DFT results

[r2SCAN0] cubic NaClO3: ε(0) = 4.9 [experiment: static permittivity = 5.85 (cubic, unclamped)]
[LAK] hcp Ho (P63/mmc): volume per atom = 33.4 Å³ per atom [experiment: volume = 31.12 Å³/atom (diffraction)]